DFT results

With r²SCAN+rVV10, we obtain for a (0001)-oriented surface of rhombohedral KAl3SnP4 (potassium aluminum tin phosphide) in R3m (remark: may be polar) a specific surface energy of 0.70 J/m^2.
Calculations on rhombohedral SrSbO3 in R-3 with HSEsol yield a volume per atom of 14.0 Å3/atom.
With Boltzmann equation in r²SCAN, we obtain for orthorhombic In4S3 (indium sulfide) in Pnnm (temperature: 300) a direction-averaged lattice contribution to the thermal conductivity at 300 K from Boltzmann transport theory at the r2SCAN level of 0.69 W m-1 K-1, a mean relative spectral width of the phonon modes at 300 K from Boltzmann transport theory at the r²SCAN level of 4.77 % and a proportion of κL due to wave-like phonon tunnelling at 300 K (Boltzmann equation, r2SCAN) of 21.17 %.
Calculations on CdTiO3 in Pmc21 with r²SCANh yield a volume per atom of 10.9 Å3/atom. As measured, CdTiO3 (Pna21) has a volume of 11.03 Å³/atom (diffraction).